First-principles data

Q: What does PBE give for ZrTi3NbN5 [I4mm] (+1.5% biaxial strain parallel to (001))?
A: The a-axis lattice constant is 3.139 Å, the cell length c is 21.64 Å, the D_calc is 6.194 g/cm^3, the mean nearest-neighbor separation is 2.115 Å, the minimum distance from Ti to its nearest neighbors is 2.057 Å and the d_max from Ti to its first coordination shell is 2.220 Å.

Q: What does r2SCAN give for PtS2 [P-3m1] (remark: doubtful: the gap is so narrow that the bands may be crossed or inverted)?
A: The calculated minimum direct band gap is 0.872 eV.

Task: estimate the r2SCAN result for Si5C3Ge2 [I-4m2] (+2.4% uniaxial strain along [001]).
Answer: density of electronic states g(E) within roughly 0.2 eV on either side of the Fermi level 0.215 states/eV per atom

Q: What does MACE-MPA-0 (machine-learned potential) give for GdS [Fm-3m]?
A: The cell volume per atom is 22.2 Å³/atom.

Task: estimate the PBEsol result for Ga4Al3As6Bi [I-4m2].
Answer: enthalpy of formation -0.26 eV atom⁻¹

Q: What does r2SCAN+rVV10 give for Cd3MgCo2O6 [P31m] (remark: not the ground state)?
A: The magnetic moment per atom is 0.50 μ_B/atom.

Task: estimate the PBEsol result for BaMgCd4Sb4 [P2/m].
Answer: calculated E_gap 0.00 eV

Q: What does rigid-ion Morse (force field) give for Mg3Zn4O7 [Imm2]?
A: The arithmetic mean of the Voigt and Reuss shear moduli is 34.39 GPa, the aggregate Young's modulus Y (VRH) is 95.25 GPa, the Poisson's ratio (Voigt–Reuss–Hill average) is 0.385, the longitudinal wave velocity of the polycrystalline aggregate is 6.411 km/s, the transverse wave speed cT in a polycrystalline solid is 2.775 km/s and the θD from elastic constants is 409.3 K.

Task: estimate the LDA result for bcc Fe [Im-3m].
Answer: density of electronic states g(E) within roughly 0.2 eV on either side of the Fermi level 1.026 states/eV per atom, avg. Fermi velocity vF 4.121 10⁵ m/s, spin polarization around the Fermi energy 37.14 % and maximum local spin moment 2.024 μ_B
Experiment gives Fe (Im-3m) an ordered moment of 2.2 μB (bcc, for Fe, 0 K, neutron diffraction).

Task: estimate the RPBE result for MoAg [Pm-3m].
Answer: enthalpy of formation 0.97 eV atom⁻¹

Q: What does LAK give for ScTaInC [P-6m2]?
A: The density of electronic states g(E) within roughly 0.4 eV on either side of the Fermi level is 0.279 states/eV per atom.

Task: estimate the GFN1-xTB (tight binding) result for rock-salt PbSe [Fm-3m] (+0.8% biaxial strain in the (001) plane).
Answer: strain energy Es 2.959 meV atom⁻¹ and avg. in-plane stress (+ = tension) 2.217 GPa

Task: estimate the PBEsol result for CoFe [P-3m1] (-0.5% biaxial strain parallel to (10-10)) (remark: doubtful).
Answer: cell volume per atom 10.2 Å³/atom
In the lab, unstrained CoFe (Pm-3m) shows a volume of 11.66 Å³/atom (diffraction).

Task: estimate the PET-OMAD-S (machine-learned potential) result for Ta2AsP [P-6m2] (P-6m2-ordered, unlike-pair fraction 62%).
Answer: energy measured from that of the P-6m2 ordering with an unlike-pair fraction of 25% 16.73 meV atom⁻¹

Task: estimate the LDA result for Y3In5N8 [Cmm2].
Answer: D_calc 7.656 g/cm^3, mean nearest-neighbor separation 2.312 Å, a-axis lattice constant 6.657 Å, cell parameter along the b axis 9.471 Å, cell length c 6.556 Å and ⟨dNN⟩ (In site, 6-fold coordination) 2.337 Å

Task: estimate the HSE06 result for LaYS3 [P3m1] (ε_[0001] = +2.4%, uniaxial).
Answer: calculated E_gap 2.92 eV
In experiments on unstrained LaYS3 (P21/m), the band gap is 2.0 eV (at an unstated temperature).

Q: What does r2SCAN+rVV10 give for CrTiCN [Cm] (-0.75% biaxial strain parallel to (001))?
A: The density of electronic states g(E) within roughly 0.4 eV on either side of the Fermi level is 0.162 states/eV per atom and the maximum local spin moment is 2.266 μ_B.

Task: estimate the HSE06@PBE result for CsLuS2 [R-3m].
Answer: calculated minimum direct band gap 3.852 eV

Q: What does PBEsol give for Cs2PbSnCl6 [P4/m] (ε_[110] = -3%, uniaxial)?
A: The CBM effective mass is 0.23 m_0.

Task: estimate the PBEsol result for orthorhombic InS [Pnnm] (started as Pnnm).
Answer: cell volume per atom 23.0 Å³/atom
Measurements on InS (Pnnm) find a volume of 23.29 Å³/atom (diffraction).

Q: What does LDA give for CdZnSSe [P3m1] (at 1 GPa)?
A: The lowest zone-centre optic mode frequency (negative when imaginary) is 29.94 cm^-1.

Q: What does r2SCAN give for BaSrHfTiO6 [F-43m]?
A: The calculated minimum direct band gap is 2.929 eV.

Q: What does r2SCAN give for Ga3P2As [Imm2]?
A: The directionally averaged hole effective mass (harmonic mean) is 0.195 m_0, the arithmetic mean of the Voigt and Reuss shear moduli is 53.86 GPa, the aggregate Young's modulus Y (VRH) is 133.2 GPa, the Poisson's ratio (Voigt–Reuss–Hill average) is 0.236 and the Vickers hardness (empirical model) is 8.133 GPa.

Q: What does PBEsol give for Hf2ZrTiO8 [Amm2] (remark: doubtful)?
A: The CBM effective mass is 1.34 m_0.

Q: What does r2SCAN give for Ti6CN5 [P2/m] (-3% uniaxial strain along [010])?
A: The a-axis lattice constant is 5.246 Å, the cell parameter along the b axis is 2.919 Å, the cell length c is 7.425 Å, the D_calc is 5.393 g/cm^3, the mean nearest-neighbor separation is 2.101 Å and the minimum distance from N to its nearest neighbors is 2.094 Å.

Q: What does WC give for Ga2AlPAs2 [C2]?
A: The calculated minimum direct band gap is 1.342 eV.

Q: What does rSCAN give for α-quartz SiO2?
A: The cell volume per atom is 12.6 Å³/atom.
Experimentally, SiO2 (P3221) has a volume of 12.62 Å³/atom (diffraction).

Q: What does SevenNet-l3i5 (machine-learned potential) give for CuPt-ordered In2PAs [R3m] (remark: without LO-TO splitting)?
A: The highest optical phonon frequency at Γ is 314 cm^-1.

Task: estimate the r2SCAN+rVV10 result for FePd3Cu3Al [P-4m2] (+2.4% biaxial strain parallel to (001)).
Answer: density of electronic states g(E) within roughly 0.2 eV on either side of the Fermi level 0.546 states/eV per atom, spin polarization around the Fermi energy -57.81 % and maximum local spin moment 3.377 μ_B

Task: estimate the HSE06@PBE result for MgGeO2 [C2/m].
Answer: calculated minimum direct band gap 3.929 eV

Task: estimate the PBE result for spherocobaltite (CoCO3) (uniaxial [0001] strain of +3%, laterally clamped).
Answer: magnetic moment per atom 0.00 μ_B/atom

Q: What does PBE give for Li4AgF5 [R-3m]?
A: The a-axis lattice constant is 2.929 Å, the cell length c is 38.76 Å, the D_calc is 3.989 g/cm^3, the mean nearest-neighbor separation is 2.087 Å, the minimum distance from Ag to its nearest neighbors is 2.505 Å and the d_max from Ag to its first coordination shell is 2.505 Å.